Computed values

| Crystal | Space group | Method | Result | measured |
|---|---|---|---|---|
| Br6TeTl2 | P4/mnc | HSEsol | calculated bandgap energy 2.7 eV | optical gap = 2.06 eV (optical) |
| S3Zr | P21/m | LDA | enthalpy of formation -1.3 eV/atom | formation enthalpy = -619.8 kJ/mol (powder, assessed value from Chemical Thermodynamics of Zirconium) |